First-principles data

Bi4Te3S3 [R3m] was studied in DFT-HSE06, where its calculated band gap Eg equals 0.6 eV. As measured, Bi2Te1.5S1.5 (alloy, R-3m) has a band gap of 0.2 eV (ARPES at 10-80 K).